First-principles data

MACE-MPA-0 (machine-learned potential) run on Ni4Sr4Sb3AsN2 (P1) finished: formation energy = -0.61 eV per atom
r²SCAN run on GaZnAg2Ca4 (R-3m), Li replacing Ag, 1 in every 8 substituted finished: density of states N(E) averaged over approximately EF ± 0.4 eV = 0.604 states/eV per atom
r²SCAN run on PuCu2Si2 (I4/mmm) (remark: not the ground state) finished: volume = 15.9 Å^3/atom
HISS+SOC run on Pb2SeTe (I4_1/amd), (100) facet, 6.3 Å thick film finished: theoretical smallest direct gap = 1.405 eV [experiment: bulk PbSe0.5Te0.5 (alloy, Fm-3m): band gap = 0.3 eV (300 K, optical gap)]
TM run on Ta3IrRu3Al (I4mm) finished: volume = 15.2 Å^3/atom
PBEsol run on Sc4Ir2Pt (R-3m) finished: volume = 18.4 Å^3/atom
DD-r²SCANH run on BaMnCO3F2 (P63/m), H substituting for O, 1 in 18 finished: theoretical HOMO-LUMO gap = 4.226 eV, total spin magnetic moment of the cell = 31 μB, largest atomic spin magnetic moment = 4.423 μB
r²SCAN run on AuCuPd6V (Cm) (remark: doubtful: it includes the strain energy of another functional's geometry) finished: formation energy = -0.16 eV per atom
r²SCAN run on Ti4Fe2As3, (010) film, about 11 Å thick ({10-10} on the underlying hexagonal axes), with Nb for the outermost Ti finished: density of states N(E) averaged over approximately EF ± 0.2 eV = 0.483 states/eV per atom, electron spin polarization in an energy window around EF = -23.15 %, largest atomic spin magnetic moment = 2.793 μB
r²SCAN run on Cu2ZrSi2 (I4/mmm), (100) facet, 5.6 Å thick film finished: average nearest-neighbor distance = 2.407 Å, distance between the top and bottom atomic planes of the slab = 4.023 Å, shortest interatomic distance = 2.298 Å
HSE06 run on SnSb2Te4 (R-3m), Cl replacing Te (3-fold site), 1 in every 16 substituted (remark: doubtful: it includes the strain energy of another functional's geometry) finished: substitution energy E_sub = 0.15 eV
r²SCAN+D3(BJ) run on Bi2Ge2O7 (C2/m), (110) surface, 17.0 Å film finished: E_vac − E_VBM = 6.40 eV
r²SCAN run on A15 IrTi3 (Pm-3n), Co replacing Ti, 1 in every 24 substituted finished: density of states N(E) averaged over approximately EF ± 0.4 eV = 1.156 states/eV per atom
PET-OMAD-S (machine-learned potential) run on SnGe4S3Te2 (R3m) finished: minimum optical phonon frequency ω_min at the Γ point (imaginary modes negative) = 35.20 1/cm
r²SCAN+SOC run on SnCu2Te3 (Imm2), (010) facet, 19.3 Å thick film finished: γ_surf = 0.30 J m-2
HSE06 run on GaZn2CuTe4 (I-42m), As replacing Te, 1 in every 20 substituted finished: theoretical maximum gap around the Fermi energy = 1.586 eV, theoretical HOMO-LUMO gap = 0.000 eV